DFT results

## BaTi$_2$HfO$_6$ (barium titanium hafnium oxide) (P4/mmm, tetragonal), at 4 GPa
PBEsol results
computed band gap: 0.00 eV

## W$_3$TaS$_2$Se$_6$ (Pm, monoclinic)
PBE+D3(BJ) results
density: 8.975 g/cm³
mean nearest-neighbor separation: 2.478 angstrom
cell parameter a: 5.694 angstrom
unit cell dimension b: 3.288 angstrom
c lattice constant: 12.56 angstrom
conventional-cell β: 90.04 deg

## BiSbTe$_3$, atomically thin sheet, +1% biaxial strain in its plane
PBEsol results
lowest Γ-point phonon frequency excluding acoustic modes (imaginary reported as negative): 41.69 cm^-1

## W$_2$MoO$_9$ (tungsten molybdenum oxide) (Cmmm, orthorhombic), -3% biaxial strain in the (010) plane
PBEsol results
average of the two in-plane principal stresses (tension taken as positive): -16.78 GPa

## MnPtFe6 (P4/mmm)
PBEsol results
remark: doubtful
density of states within about 0.2 eV of the Fermi energy: 1.169 states/eV per atom
spin polarization near the Fermi level: -8.17 %
maximum spin magnetic moment on a single atom: 2.176 μB

## Ag$_2$Co$_2$AlGaO$_6$ (Pmm2, orthorhombic), +2.4% biaxial strain in the (001) plane
PBE results
remark: not the ground state
cell parameter a: 3.434 angstrom
unit cell dimension b: 3.938 angstrom
c lattice constant: 10.64 angstrom
density: 6.076 g/cm³
mean nearest-neighbor separation: 2.017 angstrom
d$_{min}$(Ga–first shell): 1.886 angstrom

## Al₄GaInSb₆ (P3m1)
PBE results
shear modulus (VRH average): 26.91 GPa
E$_{Hill}$: 67.66 GPa
single-crystal elastic constant C11: 86.82 GPa
single-crystal elastic constant C12: 28.81 GPa
single-crystal elastic constant C13: 23.55 GPa

## ZrWS$_2$ (zirconium tungsten sulfide) (Pmm2, orthorhombic), -3% uniaxial strain along [010]
PW91 results
density of states within about 0.2 eV of the Fermi energy: 0.515 states/eV per atom
average v$_F$: 4.673 10⁵ m/s

## B$_2$NP (P$\bar{6}$m2, hexagonal)
rev-vdW-DF2 results
reciprocal of the direction-averaged inverse hole effective mass: 0.123 m₀
shear modulus (VRH average): 45.39 GPa
E$_{Hill}$: 117.1 GPa
single-crystal elastic constant C11: 439.1 GPa
single-crystal elastic constant C12: 228.1 GPa

## In2B3N5 (Fmm2), at 0.5 GPa
rev-vdW-DF2 results
cell parameter a: 6.233 angstrom
unit cell dimension b: 14.25 angstrom
c lattice constant: 5.135 angstrom
density: 4.838 g/cm³
mean nearest-neighbor separation: 1.574 angstrom

## Pd-Ni-Ag-Sn compound PdNiAg$_2$Sn$_4$ (P$\bar{3}$m1, trigonal)
SevenNet-l3i5 (machine-learned potential) results
remark: without LO-TO splitting
highest phonon wavenumber at q = 0 (without LO–TO splitting): 188 cm^-1

## zinc blende ScN
PBE results
static relative permittivity: 13.4
lab value: ScN (Fm-3m): static permittivity 29.5 (film, spectroscopic ellipsometry)

## AgCuCrF$_6$ (silver copper chromium fluoride) (P4$_2$nm, tetragonal)
r2SCAN results
maximum spin magnetic moment on a single atom: 2.880 μB

## Li$_3$N (lithium nitride) (P6/mmm, hexagonal), +0.5% uniaxial strain along [0001]
PBEsol results
strain energy per atom: 0.034 meV per atom
uniaxial stress (+ tensile, − compressive): 0.719 GPa

## Sb2WO6 (Aea2), -1% biaxial strain in the (010) plane
PBEsol results
strain energy per atom: 1.109 meV per atom
average of the two in-plane principal stresses (tension taken as positive): -1.254 GPa

## cubic GeTiO$_3$
mBJ results
computed band gap: 2.65 eV